First-principles data

tetragonal InSc₄N₅ in I4/m / DFT (PBE) / lattice parameter along the a axis 7.207 Å / unit-cell parameter c 4.545 Å / calculated density 5.130 g/cm3 / ⟨dNN⟩ 2.210 Å / shortest interatomic contact 2.195 Å
Ga₃Zr, slab cut parallel to the (100) plane, about 10 Å thick / DFT (PBEsol) / lattice parameter along the a axis 3.868 Å / b-axis lattice constant 9.036 Å / ⟨dNN⟩ 2.729 Å / vertical distance between the top and bottom atoms 7.951 Å
orthorhombic MoW₂NbSe₈ in Pmm2, Fe(W) center (site 2 of 2), 1 in 4 / PBE+D3(BJ) (remark: doubtful) / lattice parameter along the a axis 3.295 Å / b-axis lattice constant 12.72 Å / unit-cell parameter c 5.699 Å / average distance from the impurity site to the 6 nearest atoms 2.451 Å / volume change per atom -0.842 %
2H-lanthanum dibromide in P6₃/mmc / PBE+D3(BJ) / lattice parameter along the a axis 4.075 Å / unit-cell parameter c 13.68 Å / calculated density 5.044 g/cm3 / ⟨dNN⟩ 3.032 Å / average layer-to-layer distance 6.839 Å; vs experiment: a = 4.099, c = 13.9 Å (diffraction)
orthorhombic Co₂PdPt in Pmmm / DFT (PBE) / lattice parameter along the a axis 2.681 Å / b-axis lattice constant 3.738 Å / unit-cell parameter c 5.365 Å / calculated density 12.95 g/cm3 / ⟨dNN⟩ 2.653 Å / shortest interatomic contact 2.644 Å
ZnCdIn4O8 in I-4m2 / DFT (r2SCAN) / lattice parameter along the a axis 6.429 Å / unit-cell parameter c 9.090 Å
tetragonal NiCo₂Si₆ in I4/mmm, Cu(Ni) center, 1 in 5 / DFT (PBE) / lattice parameter along the a axis 3.804 Å / unit-cell parameter c 16.18 Å / average distance from the impurity site to the 8 nearest atoms 2.396 Å / volume change per atom 0.522 %
monoclinic ZrHf₃S₈ in P2/m / PBE+D3(BJ) / lattice parameter along the a axis 8.494 Å / b-axis lattice constant 3.613 Å / unit-cell parameter c 8.498 Å / calculated density 5.643 g/cm3 / ⟨dNN⟩ 2.541 Å / angle β between the conventional lattice vectors a and c 94.85 degrees
tetragonal germanium dioxide in I4₁/amd / DFT (PBEsol) / lattice parameter along the a axis 3.722 Å / unit-cell parameter c 9.108 Å
trigonal Zr₃HfSe₈ in P3̄m1 / PBE+D3(BJ) / lattice parameter along the a axis 7.469 Å / unit-cell parameter c 6.047 Å / calculated density 6.161 g/cm3 / ⟨dNN⟩ 2.675 Å / average layer-to-layer distance 6.047 Å
rhombohedral Cd₄Sc₄In₄O₁₅N in R3m / DFT (PBEsol) / lattice parameter along the a axis 6.943 Å / unit-cell parameter c 27.60 Å
monoclinic Zr₇HfN₈ in C2/m / DFT (r2SCAN) / lattice parameter along the a axis 11.22 Å / b-axis lattice constant 6.481 Å / unit-cell parameter c 5.601 Å